{"formula": "K3Se3Sn", "sg": "P2_1/c, No. 14", "xc": "DFT-r2SCAN", "volume [Å³ per atom]": 33.8}
{"formula": "AlGeW", "sg": "P3_212, No. 153", "xc": "r2SCAN+rVV10", "volume [Å³ per atom]": 14.8}
{"formula": "AgMo2O8Tm", "sg": "P4/nnc, No. 126", "xc": "DFT-HSE06", "volume [Å³ per atom]": 13.2}
{"formula": "NiSi3", "sg": "P2_1/m, No. 11", "xc": "DFT-r2SCAN", "volume [Å³ per atom]": 14.0}
{"formula": "ReS5SeTa2", "sg": "Cm, No. 8", "xc": "DFT-r2SCAN", "volume [Å³ per atom]": 20.1}
{"formula": "chalcopyrite ZnGeSb2", "sg": "I-42d", "xc": "DFT-r2SCAN", "volume [Å³ per atom]": 28.5}
{"formula": "B2CaO6Si", "sg": "R-3, No. 148", "xc": "DFT-HSE06", "volume [Å³ per atom]": 9.4}
{"formula": "CaCoOTe", "sg": "P6_3mc, No. 186", "xc": "r2SCAN+U", "volume [Å³ per atom]": 21.1}
{"formula": "Al7Mg2", "sg": "C2/m, No. 12", "xc": "DFT-r2SCAN", "volume [Å³ per atom]": 17.1}
{"formula": "TmNbSi", "sg": "P4/nmm", "xc": "DFT-r2SCAN", "volume [Å³ per atom]": 20.1}
{"formula": "chalcopyrite BeSnAs2", "sg": "I-42d", "xc": "r2SCAN+rVV10", "volume [Å³ per atom]": 22.0}
{"formula": "HeN32Sc32", "sg": "P-43m, No. 215", "case": "no spin", "xc": "DFT-r2SCAN", "volume [Å³ per atom]": 11.3}
{"formula": "AlP3Si", "sg": "Pnma, No. 62", "experiment": "volume = 17.61 Å³/atom (diffraction)", "xc": "r2SCAN+rVV10", "volume [Å³ per atom]": 17.7}
{"formula": "C2Ti2V", "sg": "R-3m, No. 166", "case": "no spin", "xc": "DFT-r2SCAN", "volume [Å³ per atom]": 11.4}
{"formula": "CaCuMg3", "sg": "Cmmm, No. 65", "xc": "DFT-r2SCAN", "volume [Å³ per atom]": 22.9}
{"formula": "NbCuGa2", "sg": "P4/mmm", "xc": "r2SCAN+rVV10", "volume [Å³ per atom]": 14.5}
{"formula": "NbO8V3", "sg": "P2/m, No. 10", "xc": "r2SCAN+U", "volume [Å³ per atom]": 10.5}
{"formula": "B4Mn", "sg": "P2_1/c, No. 14", "case": "no spin", "experiment": "B4Mn (C2/m): volume = 7.33 Å³/atom (diffraction)", "xc": "DFT-r2SCAN", "volume [Å³ per atom]": 7.2}
{"formula": "KNH2", "sg": "P21/m", "experiment": "volume = 13.86 Å³/atom (diffraction)", "xc": "rev-vdW-DF2", "volume [Å³ per atom]": 13.1}
{"formula": "Ga6MgRu5", "sg": "Immm, No. 71", "xc": "DFT-r2SCAN", "volume [Å³ per atom]": 13.9}
{"formula": "Bi8GaIr7O32", "sg": "P1", "xc": "r2SCANh", "volume [Å³ per atom]": 12.5}
{"formula": "O2RbY", "sg": "R-3m, No. 166", "xc": "r2SCAN+rVV10", "volume [Å³ per atom]": 16.9}
{"formula": "Rb8Na15AgSb8Se32", "sg": "I-4", "xc": "HSEsol", "volume [Å³ per atom]": 31.1}
{"formula": "BCo8F4O16P3", "sg": "P1, No. 1", "xc": "r2SCAN+U", "volume [Å³ per atom]": 10.7}
{"formula": "Sc2MoO6", "sg": "P321", "xc": "r2SCAN+rVV10", "volume [Å³ per atom]": 11.5}
{"formula": "CsO9U3", "sg": "P6/mmm, No. 191", "xc": "DFT-r2SCAN", "volume [Å³ per atom]": 17.9}
{"formula": "Bi2F4O", "sg": "C2/c, No. 15", "xc": "r2SCAN+rVV10", "volume [Å³ per atom]": 13.7}
{"formula": "HfN4Zr2", "sg": "Pnma, No. 62", "xc": "DFT-HSE06", "volume [Å³ per atom]": 11.6}
{"formula": "Ca5O13V3", "sg": "P6_3/m, No. 176", "xc": "DFT-r2SCAN", "volume [Å³ per atom]": 13.8}
{"formula": "Ag2GaInS4", "sg": "I-4, No. 82", "xc": "r2SCAN+rVV10", "volume [Å³ per atom]": 22.7}
{"formula": "K2Se3Sn", "sg": "P2_1/c, No. 14", "xc": "DFT-HSE06", "volume [Å³ per atom]": 36.7}
{"formula": "Cd2CuO8P2", "sg": "P2_1/c, No. 14", "experiment": "Cd2CuO8P2 (P-1): volume = 12.51 Å³/atom (295 K, diffraction)", "xc": "r2SCAN+U", "volume [Å³ per atom]": 12.0}